Task: estimate the PBE+D3(BJ) result for In2PN (P-4m2).
Answer: volume 20.3 Å³/atom

Task: estimate the GGA-PBEsol result for CrNbN₂ (No. 166).
Answer: density of states within about 0.2 eV of the Fermi level 0.487 states/eV per atom, mean Fermi velocity 5.164 10⁵ m/s, spin polarisation near the Fermi level -6.56 % and largest spin moment on one atom 1.824 μB

Q: What does HSE06@PBE give for 2H-SiC?
A: The computed band gap is 3.22 eV.
When SiC (P63mc) is measured, the band gap is 3.33 eV (optical).

Q: What does r²SCAN+rVV10 give for Ge₂Bi₂Te₅ (No. 8) (remark: doubtful: it includes the strain energy of another functional's geometry)?
A: The energy of formation is -0.10 eV/atom.
When Ge2Bi2Te5 (P-3m1) is measured, the formation enthalpy is -210 kJ/mol (powder, 298 K, EMF of concentration cells).